Calculated properties

Formula; Symmetry; Case; Theory; Remark; Result; measured
NbW2MoSe8; Imm2; -; GFN1-xTB (tight binding); -; electronic density of states near the Fermi level (within about 0.4 eV) 0.317 states/eV per atom; -
Ge2NiTi; Pmn2_1, no. 31; -2.25% biaxial strain in the (001) plane; SevenNet-l3i5 (machine-learned potential); doubtful: it relaxed to a cell whose proportions differ from the given one's by over 8%; "strain-induced change in total energy 8.877 meV atom⁻¹; average in-plane normal stress (+ tensile, − compressive) -4.083 GPa"; -
GeOs; P2_13, no. 198; on the lattice of OsSi; r²SCAN; -; softest optical mode frequency at q = 0 (negative if unstable) 107.5 cm^-1; -
CaCo4O8; R-3m, no. 166; -1% uniaxial strain along [0001]; PBEsol; -; mean lateral strain ε_lat 0.113 %; -
Ta2NbN3; P-6; -2% biaxial strain in the (10-10) plane; PBEsol; doubtful: the average over energy may be far from the value at the Fermi level itself, and can even change the other way; electronic density of states near the Fermi level (within about 0.2 eV) 0.105 states/eV per atom; -
KNbH3; Pm-3m; +2% biaxial strain in the (111) plane, other dimensions held; PET-OMAD-S (machine-learned potential); -; "strain-induced change in total energy 3.876 meV atom⁻¹; average in-plane normal stress (+ tensile, − compressive) 2.470 GPa"; -
Tl8C4Te2SeS; R3m; -; PET-OMat-S+D3(BJ) (machine-learned potential); -; volume per atom 25.2 Å³ per atom; -
ordered W0.5Mo0.5Se2; P-6m2, no. 187; -; rVV10; without LO-TO splitting; top zone-centre optical mode 330 cm^-1; -
AgBrClNa; R3m, no. 160; -; PBE; -; "hole effective mass mh* harmonically averaged over directions 1.253 m0; shear modulus (VRH average) 4.10 GPa; Young's modulus (Voigt–Reuss–Hill average) 11.73 GPa; stiffness matrix element C11 37.94 GPa; stiffness matrix element C12 26.18 GPa"; -
Ti2SiGe; Pmmm; at 10 GPa; r²SCAN; doubtful; DOS at EF 0.463 states/eV per atom; -
ZnB2ZrO6; R-3; -; MACE-MPA-0 (machine-learned potential); without LO-TO splitting; top zone-centre optical mode 1165 cm^-1; -
wurtzite MgO; P63mc; -; r2SCAN+D4; -; volume per atom 11.7 Å³ per atom; MgO (Fm-3m): volume = 9.31 Å³/atom (296 K, diffraction)
MnPd2Sb; Pm-3m, no. 221; -; PBE; -; calculated energy band gap 0.00 eV; -
hcp Pt; P6_3/mmc, no. 194; +3% biaxial strain in the (0001) plane; EAM (force field); -; volume per atom 15.3 Å³ per atom; unstrained Pt (Fm-3m): volume = 15.08 Å³/atom (diffraction)
N2NbZr; P4/mmm, no. 123; -; RPBE; -; enthalpy of formation -1.38 eV/atom; -
Br4PdRb2; P4/mmm, no. 123; -; PBEsol; -; incompressibility 11 GPa; -
Ca2Si; Pnma; on the lattice of Sr2Si; PBEsol; -; hole effective mass mh* harmonically averaged over directions 0.278 m0; -
Ba3NbO9SrTa; P3m1, no. 156; -; PBEsol; -; calculated energy band gap 3.12 eV; -
NbCoSi; P-62m; -; PET-OMat-S (machine-learned potential); -; volume per atom 13.6 Å³ per atom; -
ordered Sr1.5Ca1.5AuHg; Amm2, no. 38; +1% biaxial strain in the (001) plane; PBEsol; -; "maximum first-shell bond length around strontium 3.903 Å; strain along the (001) plane normal -0.950 %"; -
ordered Ge0.5Si0.5C; P-6m2, no. 187; -; PBEsol+D3(BJ)-ATM; -; "softest optical mode frequency at q = 0 (negative if unstable) 52.25 cm^-1; mean electronic dielectric constant ε∞ 9.931; direction-averaged n(0) 3.151"; -
HNaS; P2_1/m, no. 11; +3.6% shear strain between [001] and [010]; PET-MAD-S 1.6+D3(BJ) (machine-learned potential); -; softest optical mode frequency at q = 0 (negative if unstable) 83.07 cm^-1; -
STe5Zn6; Cm, no. 8; -; PBE; -; hole effective mass mh* harmonically averaged over directions 0.222 m0; -
ZrSn2GeSi2N8; Pm; -4.5% uniaxial strain along [001]; HSE06; -; calculated Eg^dir 2.726 eV; -